Computed values

When Li3AgLu4Se8 (P-3m1) is calculated with HSE12s, the theoretical lowest direct bandgap is 2.095 eV.
We ran RS-DDH on C6H10Cl4N4Ni (P-1) (on the lattice of C6H10Cl4N4Pt) and found that its theoretical lowest direct bandgap is 5.563 eV.
When 2H-CuAlO2 (P63/mmc) (+6.75% shear strain between [1-100] and [0001]) is calculated with HSE06 hybrid DFT, the theoretical lowest direct bandgap is 4.016 eV, the E_strained − E_unstrained is 4.976 meV per atom and the shear stress is 2.373 GPa.
When SnPb4S2Te3 (I4mm) (-1.6% biaxial strain in the (001) plane) is calculated with HSE06 hybrid DFT, the theoretical lowest direct bandgap is 0.210 eV, the E_strained − E_unstrained is 5.791 meV per atom and the avg. in-plane stress (+ = tension) is -2.131 GPa.
We ran HSE06+D3 on C10H8N2S2 (P21/c) (at 4 GPa) and found that its theoretical lowest direct bandgap is 3.439 eV and its hole effective mass (harmonic mean over directions) is 1.170 m0.
We ran HSE06 hybrid DFT on CaHfPb2O6 (F-43m) and found that its theoretical lowest direct bandgap is 4.276 eV and its median optical transition energy is 8.302 eV.
When C2H3N (P21/c) (at 3 GPa) is calculated with HSE06+D3(BJ), the theoretical lowest direct bandgap is 8.013 eV and the hole effective mass (harmonic mean over directions) is 3.052 m0.
We ran DFT (PBEsol) on Ga5AlB2N8 (P3m1) and found that its theoretical lowest direct bandgap is 2.565 eV.
We ran HISS on Bi2OS2 (P4/nmm) and found that its theoretical lowest direct bandgap is 1.448 eV and its hole effective mass (harmonic mean over directions) is 0.158 m0. Measurements on it find an optical gap of 0.99 eV (from a Tauc plot that assumes a direct transition, at an unstated temperature, by diffuse reflectance, on a powder).
When C11H20N2O3 (P1) (at 2 GPa) is calculated with HSE06+D3(BJ), the theoretical lowest direct bandgap is 6.429 eV.
When Sb2AsS2 (C2/m) (+0.75% biaxial strain in the (001) plane) is calculated with HSEsol, the theoretical lowest direct bandgap is 0.758 eV.
We ran HSE06 hybrid DFT on Pb2LiCuS2F2 (P-4m2) (-2.4% biaxial strain in the (001) plane) and found that its theoretical lowest direct bandgap is 2.341 eV, its hole effective mass (harmonic mean over directions) is 0.834 m0, its E_strained − E_unstrained is 7.491 meV per atom and its avg. in-plane stress (+ = tension) is -2.591 GPa.